Computed values

HgCdMgS$_{3}$ (Cm) was studied in PBEsol (remark: without LO-TO splitting), where its highest Γ-point phonon frequency equals 343 cm^-1. Within r2SCAN, tetragonal BaCaSr4In2O2 (I4/mmm, #139) (remark: without LO-TO splitting) is found to have a highest Γ-point phonon frequency of 303 cm^-1. Within PET-MAD-S 1.6 (machine-learned potential), BaSrF2 (R-3m) (-1.5% biaxial strain in the (0001) plane) (remark: without LO-TO splitting) is found to have a highest Γ-point phonon frequency of 286 cm^-1. HgZn$_{2}$Se$_{2}$Te (Cm) (+2.25% shear deformation between [100] and [010]) was studied in r2SCAN (remark: without LO-TO splitting), where its highest Γ-point phonon frequency equals 211 cm^-1. Ag$_{5}$W (R32) was studied in MACE-MPA-0 (machine-learned potential) (remark: without LO-TO splitting), where its highest Γ-point phonon frequency equals 164 cm^-1. Within r2SCAN, TlNb$_{2}$ (I4/mmm) (remark: without LO-TO splitting) is found to have a highest Γ-point phonon frequency of 197 cm^-1. Within N12, CdCN$_{2}$ (R-3m) (+4.5% shear deformation between [0001] and [11-20]) (remark: without LO-TO splitting) is found to have a highest Γ-point phonon frequency of 2131 cm^-1. Al$_{2}$SSe$_{2}$ (Cc) ((010)-plane biaxial strain: +2%) was studied in PBEsol (remark: without LO-TO splitting), where its highest Γ-point phonon frequency equals 479 cm^-1. Rb2N3I (P4/mbm) was studied in r2SCAN (remark: without LO-TO splitting), where its highest Γ-point phonon frequency equals 2184 cm^-1. Within r2SCAN, GaAl$_{3}$C$_{2}$O$_{2}$ (Fmm2) (-1.6% [010] uniaxial strain) (remark: without LO-TO splitting) is found to have a highest Γ-point phonon frequency of 825 cm^-1. AlCo$_{2}$Ta (Fm-3m) was studied in SevenNet-0 (machine-learned potential) (remark: without LO-TO splitting), where its highest Γ-point phonon frequency equals 228 cm^-1. Within PET-OMAD-S (machine-learned potential), CaGa2Se2Te2 (C2) (remark: without LO-TO splitting) is found to have a highest Γ-point phonon frequency of 247 cm^-1. ScGdO$_{2}$ (R-3m) (under an applied pressure of 4 GPa) was studied in MACE-MPA-0 (machine-learned potential) (remark: without LO-TO splitting), where its highest Γ-point phonon frequency equals 582 cm^-1. Within PBEsol, SnMgNa$_{2}$Se$_{4}$ (I-4) (under an applied pressure of 1.5 GPa) (remark: without LO-TO splitting) is found to have a highest Γ-point phonon frequency of 324 cm^-1. Ca2IrCuC (P4/mmm) was studied in PBEsol (remark: without LO-TO splitting), where its highest Γ-point phonon frequency equals 839 cm^-1. Al$_{2}$MoW (Cmmm) was studied in PBEsol (remark: without LO-TO splitting), where its highest Γ-point phonon frequency equals 380 cm^-1. LaSc5N6 (P-3m1) was studied in PBEsol (remark: without LO-TO splitting), where its highest Γ-point phonon frequency equals 612 cm^-1. Within r2SCAN, Na3HgF6 (R3) (at 16 GPa) (remark: without LO-TO splitting) is found to have a highest Γ-point phonon frequency of 498 cm^-1. Within r2SCAN+rVV10, MoVTe4 (P-6m2) (-1.5% uniaxial strain along [1-100]) (remark: without LO-TO splitting) is found to have a highest Γ-point phonon frequency of 308 cm^-1. Measurements on MoSSe (P3m1) find a highest zone-centre phonon of 442 cm⁻¹ (film, 1 layer, 10 K, Raman). Within r2SCAN+D3(BJ), bulk Janus 3R-MoSSe (under an applied pressure of 2 GPa) (remark: without LO-TO splitting) is found to have a highest Γ-point phonon frequency of 447 cm^-1. Al$_{2}$Ga$_{2}$N$_{3}$As (Pmm2) was studied in HSE06 (remark: without LO-TO splitting), where its highest Γ-point phonon frequency equals 676 cm^-1. Measurements on unstrained GaS (layered hexagonal, P63/mmc) find a highest zone-centre phonon of 359 cm⁻¹ (Raman spectroscopy). beta-GaS (P6$_{3}$/mmc) (+1.2% shear deformation between [1-100] and [0001]) was studied in LDA (remark: without LO-TO splitting), where its highest Γ-point phonon frequency equals 369 cm^-1. Within HISS, BiAg$_{2}$Ni$_{3}$ (P-6m2) (remark: without LO-TO splitting) is found to have a highest Γ-point phonon frequency of 239 cm^-1. Within PET-OMat-S (machine-learned potential), VTi$_{2}$Si$_{3}$ (Amm2) (under an applied pressure of 8 GPa) (remark: without LO-TO splitting) is found to have a highest Γ-point phonon frequency of 423 cm^-1.